DFT results

[DFT-LDA] ZrBi in P63/mmc: volume = 25.4 Å³ per atom; vs observed: ZrBi (Cmcm): volume = 24.80 Å³/atom (293 K, diffraction)
[rev-vdW-DF2] monoclinic ordered Sn0.5Ge0.5Sb2Te4 in P2/m: volume = 31.9 Å³ per atom